{"compound": "(110)-oriented D4-ordered AgSbTe2 surface", "system": "d_slab = 15.0 Å", "method": "r2SCAN+rVV10", "remark": "doubtful: it includes the strain energy of another functional's geometry", "γ_surf [J/m2]": 0.4}
{"compound": "LuFe4Ge2", "space_group": "P4_2/mnm", "method": "GGA-PBEsol", "calculated VBM–CBM gap [eV]": 0.0}
{"compound": "Cs2MnBr6", "system": "(111) surface slab, ca. 12 Å thick, in the ordered crystal's own setting, outermost Cs sites occupied by Rb", "method": "HSE", "calculated VBM–CBM gap [eV]": 1.4}
{"compound": "(11-20)-oriented Mg2Sc2Pt3 surface", "space_group": "R-3m", "system": "d_slab = 9.1 Å", "method": "HSE", "calculated VBM–CBM gap [eV]": 0.0}
{"compound": "(110)-oriented MgPtPdAl surface", "space_group": "F-43m", "system": "d_slab = 17.4 Å", "method": "r²SCAN", "work function Φ [eV]": 4.4}
{"compound": "Ta2WMo2Si3", "space_group": "C2/c", "system": "Pb_{Ta}, 1 in every 8 substituted", "method": "HSE", "remark": "doubtful: the cell isn't fully relaxed", "energy of substitution [eV]": 5.1}
{"compound": "Ca2MgRh3", "space_group": "P6_3/mmc", "method": "GGA-PBEsol", "lowest zone-center optical phonon frequency (negative if imaginary) [cm-1]": 69.39}
{"compound": "scheelite-type LuVO4", "space_group": "I4_1/a", "system": "Y_{Lu}, 1 in every 4 substituted", "method": "HSE", "calculated largest spacing between adjacent energy levels near the Fermi level [eV]": 4.380, "calculated occupied-unoccupied gap [eV]": 4.380, "observed": "undoped LuVO4 (I41/amd): band gap = 3.76 eV (optical absorption)"}
{"compound": "Zr3GeO", "space_group": "Cmcm", "method": "SevenNet-0 (machine-learned potential)", "remark": "without LO-TO splitting", "highest Γ-point phonon frequency [cm-1]": 417}
{"compound": "Ca3MgPd8", "space_group": "R3m", "system": "Hf_{Ca} (next to 3 Ca, 1 Mg and 12 Pd), 1 in every 12 substituted", "method": "GGA-PBEsol", "DOS within ~0.4 eV of EF [states/eV per atom]": 0.614}
{"compound": "Pd12In3Sb", "space_group": "P4/mmm", "system": "neutral v_{Pd} (site 5 of 5), supercell of 32 atoms", "method": "HISS", "DOS within ~0.4 eV of EF [states/eV per atom]": 0.318}
{"compound": "PrTeCl", "space_group": "P4/nmm", "method": "MS0", "maximum local spin moment [Bohr magnetons]": 1.956}
{"compound": "CaLaCo4P4", "space_group": "P4/mmm", "method": "GGA-PBEsol", "mean atomic volume [A^3/atom]": 14}
{"compound": "Li2BaSrSb2", "space_group": "P-3m1", "method": "TASK", "mh* (harmonic average over directions) [m_e]": 0.300}
{"compound": "TiPt2Ga", "space_group": "Pmmn", "system": "neutral Ti_{Pt}, supercell of 32 atoms", "method": "HISS", "DOS within ~0.4 eV of EF [states/eV per atom]": 0.345}
{"compound": "BaIr2B2", "space_group": "I4/mmm", "method": "r²SCAN", "DOS within ~0.4 eV of EF [states/eV per atom]": 0.257}
{"compound": "(11-20)-oriented LiLuSTe surface", "space_group": "P3m1", "system": "d_slab = 10.2 Å", "method": "HISS+SOC", "calculated lowest direct bandgap [eV]": 3.006}
{"compound": "Zn5SSe2Te2", "space_group": "Cm", "method": "PET-OMat-S (machine-learned potential)", "bulk modulus B0 [GPa]": 51}
{"compound": "La2Pd3AuSb4", "space_group": "C222", "system": "As_{Sb} (site 2 of 3), 1 in every 12 substituted", "method": "HSE", "energy of substitution [eV]": -0.1}
{"compound": "(010)-oriented Bi3SbSe6 surface", "space_group": "P2_1/m", "system": "d_slab = 4.1 Å", "method": "r²SCAN", "ionization potential (IP) [eV]": 5.4}
{"compound": "GdFeO3-type YVO3", "method": "r²SCAN", "lattice parameter a [angstrom]": 5.673, "b lattice parameter [angstrom]": 7.527, "c-axis length [angstrom]": 5.256, "observed": "a = 5.282, b = 5.614 Å (orthorhombic perovskite, single crystal, 300 K, Pbnm setting, diffraction, on the paper's own axes)"}
{"compound": "(010)-oriented Cs2Cd2SnTe4 surface", "space_group": "C2/m", "system": "d_slab = 9.3 Å", "method": "GGA-PBEsol", "electron affinity χ [eV]": 2.8}
{"compound": "Ba6Au3As2P", "space_group": "Immm", "method": "GGA-PBEsol", "polycrystalline shear modulus in the Voigt-Reuss-Hill approximation [GPa]": 24.20, "VRH-averaged elastic modulus E [GPa]": 60.95, "mixing enthalpy with respect to Fm-3m Ba2AuP and Fm-3m Ba2AuAs [meV per atom]": -0.411, "ν (Hill average)": 0.259, "longitudinal sound velocity vl (polycrystalline) [km s⁻¹]": 3.163, "polycrystalline shear wave velocity [km s⁻¹]": 1.803}
{"compound": "Nb5O2", "space_group": "I4/mmm", "method": "optB88-vdW", "DOS within ~0.4 eV of EF [states/eV per atom]": 0.618}
{"compound": "Cd3Zn4S4Se3", "space_group": "R3m", "system": "neutral v_{Cd} (site 3 of 3), pure-element reservoirs, 42-atom supercell", "method": "r2SCAN+D4", "formation enthalpy [eV]": 4.0}
{"compound": "(001)-oriented Hf2TiNi2 surface", "space_group": "Immm", "system": "d_slab = 4.2 Å", "method": "GGA-PBEsol", "work function Φ [eV]": 3.5}
{"compound": "TlCdInBr6", "space_group": "P312", "method": "GGA-PBEsol", "lowest zone-center optical phonon frequency (negative if imaginary) [cm-1]": 24.29}
{"compound": "Sr2Au4ZnAl3", "space_group": "P-4m2", "system": "Ag_{Au} (site 2 of 3), 5% Ag-doped", "method": "r2SCAN+SOC", "DOS within ~0.4 eV of EF [states/eV per atom]": 0.460}
{"compound": "Nb2VCN2", "space_group": "P3m1", "method": "optB88-vdW", "DOS within ~0.4 eV of EF [states/eV per atom]": 0.444}
{"compound": "NaICl2", "space_group": "P6_3/mmc", "method": "r2SCAN+rVV10", "remark": "doubtful: it includes the strain energy of another functional's geometry", "formation energy [eV per atom]": -1.2}
{"compound": "Cd5Se4Te", "space_group": "I-4", "system": "neutral v_{Se}, pure-element reservoirs, 30-atom supercell", "method": "LDA", "remark": "doubtful: it includes the strain energy of another functional's geometry", "formation enthalpy [eV]": 3.1}
{"compound": "HfZrIr4", "space_group": "F-43m", "method": "LDA", "mean atomic volume [A^3/atom]": 16}